Calculated properties

HfSe2 [P-3m1], N incorporated on the Se sublattice, under -0.5% of biaxial strain in the (0001) plane, 5.56% N | r2SCAN+rVV10 | theoretical max. energy gap near EF: 0.737 eV | theoretical highest occupied to lowest unoccupied eigenvalue gap: 0.000 eV; vs experiment: undoped HfSe2 (P-3m1): band gap 1.1 eV
LaCu2InO4 [P-1] | PW91 | theoretical max. energy gap near EF: 1.233 eV | theoretical highest occupied to lowest unoccupied eigenvalue gap: 1.233 eV
CuAu-ordered AlGaN2 [P-4m2], Zn incorporated on the Al sublattice, 1 in 8 | DFT-PBEsol | theoretical max. energy gap near EF: 2.470 eV | theoretical highest occupied to lowest unoccupied eigenvalue gap: 0.000 eV
B4 MgO | DFT-r2SCAN | theoretical max. energy gap near EF: 4.070 eV | theoretical highest occupied to lowest unoccupied eigenvalue gap: 4.070 eV; vs experiment: MgO (Fm-3m): band gap 7.7 eV (direct, optical)
CuAu-ordered Ga2PAs | HSE06@PBE | theoretical max. energy gap near EF: 1.806 eV | theoretical highest occupied to lowest unoccupied eigenvalue gap: 1.806 eV; vs experiment: Ga2PAs (alloy, F-43m): band gap 2.0 eV (300 K)
Mg3ZnO4 [R-3m], neutral Mg-on-Zn antisite, 32-atom cell | GLLB-SC | theoretical max. energy gap near EF: 6.260 eV | theoretical highest occupied to lowest unoccupied eigenvalue gap: 6.260 eV
tetragonal HfO2, neutral O vacancy, under +1% of biaxial strain in the (001) plane, 24-atom cell | HSE06@PBE | theoretical max. energy gap near EF: 3.487 eV | theoretical highest occupied to lowest unoccupied eigenvalue gap: 2.250 eV; vs experiment: undoped HfO2 (phase not stated): band gap 5.68 eV
K2AgAs [Cmcm], Sn incorporated on the As sublattice, 12.5% Sn | DFT-r2SCAN | theoretical max. energy gap near EF: 0.648 eV | theoretical highest occupied to lowest unoccupied eigenvalue gap: 0.339 eV